Simulation summary

1. HfTi₂S₆ (No. 162), with the lattice vectors of HfNb₂S₆: HSE03+SOC calculated Eg 0.67 eV
2. ZrNbMo4 (P-3m1), on the lattice of WNbMo4: HSE calculated Eg 0.00 eV
3. Y2ScMg (P4mm): HSEsol calculated Eg 0.00 eV
4. NaHF₂ (No. 58): HSE calculated Eg 9.50 eV
5. ZnSiN2 (P3m1), at 9 GPa: HSE calculated Eg 2.32 eV
6. YNiHgSi2 (I-4m2): DFT-LDA calculated Eg 0.00 eV
7. Zr₂AuAs₄ (No. 115), with the lattice vectors of Zr₂CuAs₄: HSE12s+SOC calculated Eg 0.00 eV
8. Ba₂Au (No. 166), with the lattice vectors of Ba₂Pt: HSE calculated Eg 0.00 eV
9. K3TlIn2I6 (Cm): WC calculated Eg 2.34 eV
10. TiPt₃S₈ (No. 164): HSEsol calculated Eg 0.61 eV
11. CaAg₄P₂ (No. 65), (001)-plane biaxial strain: -0.8%: GGA-PBEsol calculated Eg 0.00 eV
12. Mo₂Sn₃Sb (No. 42): HSE calculated Eg 0.00 eV
13. TaAgPtZn (No. 119), with the lattice vectors of TaRhPtZn: optB86b-vdW calculated Eg 0.00 eV
14. ordered Ga₀.₅Al₀.₅P₀.₂₅Sb₀.₇₅ (No. 160): r2SCAN+SOC calculated Eg 0.00 eV
15. Na₃Cd₂Cl₇ (No. 139): r2SCAN+D3(BJ) calculated Eg 3.20 eV
16. orthorhombic WP, (010)-plane biaxial strain: +2%: r²SCAN calculated Eg 0.00 eV [experiment: unstrained WP (Pnma): band gap = 0 eV (a metal, no gap)]